Simulation summary

Compound; Space group; System; measured; Method; Remark; Result
rhombohedral Ag2F6Te; R-3, No. 148; -; -; HSE06+D3(BJ); -; electron effective mass m* 1.68 mₑ
MoAl2; Cmmm; on the lattice of TaAl2; -; DFT-PBEsol; without LO-TO splitting; highest Γ-point phonon frequency 359 cm-1
ZnSnBi2; I-42d; -; -; DFT-PBEsol; -; lowest zone-center optical phonon frequency (negative if imaginary) 25.00 cm-1
orthorhombic S; Cmcm, No. 63; -; S (Fddd): volume 26.15 Å³/atom (293 K, diffraction); SCAN+rVV10; -; cell volume per atom 23.6 Å^3/atom
rhombohedral CdO3Pb; R-3, No. 148; -; -; optB88-vdW; -; E_form -1.20 eV atom⁻¹
tetragonal AuZr; P4/nmm, No. 129; -; -; DFT-PBEsol; -; cell volume per atom 19.3 Å^3/atom
monoclinic Ba2Bi4Mg2Sr; C2/m, No. 12; -; -; PET-OMAD-S (machine-learned potential); -; lowest zone-center optical phonon frequency (negative if imaginary) 39.81 cm-1
orthorhombic GePdPtSi; Pmn2_1, No. 31; -; -; DFT-PBEsol; -; bulk elastic modulus 166 GPa
monoclinic KRb2Sc3Te6; Cm, No. 8; -; -; hybrid DFT (HSE06); -; calculated energy gap 1.70 eV
trigonal AlP2Y; P3m1, No. 156; -; -; DFT (r2SCAN); -; E_form -0.88 eV atom⁻¹
rhombohedral BiFeO3; R3c; -3% biaxial strain in the (0001) plane, other dimensions held; -; PBEsol0; -; calculated energy gap 4.20 eV
trigonal GeS; P3m1, No. 156; -1% equibiaxial strain in (0001); unstrained GeS (orthorhombic, Pnma): hole mobility 90 cm²/(V s); PBEsol on HSE06 bands + spin-orbit coupling; -; "directionally averaged electron mobility at 300 K 109.9 cm²/(V s); electron mobility (strain-plane average, 300 K) 127.5 cm²/(V s); isotropically averaged hole mobility (T = 300 K) 41.47 cm²/(V s); average hole drift mobility in the plane of strain at 300 K 16.12 cm²/(V s); μ_h (300 K, perpendicular to the strained plane) 92.17 cm²/(V s)"
tetragonal CrIrTa2; P4/mmm, No. 123; at 8 GPa; -; hybrid DFT (HSE06); -; "mean density of states in a window of roughly ±0.2 eV centred on E_F 0.485 states/eV per atom; avg. Fermi velocity v_F 4.403 10⁵ m/s"
trigonal KRhSe2; P-3m1, No. 164; -; -; DFT-PBEsol; -; electron effective mass m* 0.33 mₑ
monoclinic Se6Sn2Ti; C2/m, No. 12; fixed ZrSn2Se6 cell; -; PBEsol+DMFT; -; calculated energy gap 0.00 eV
tetragonal H2I4KTl; I422, No. 97; -; -; hybrid DFT (HSE06); -; calculated direct band gap 4.093 eV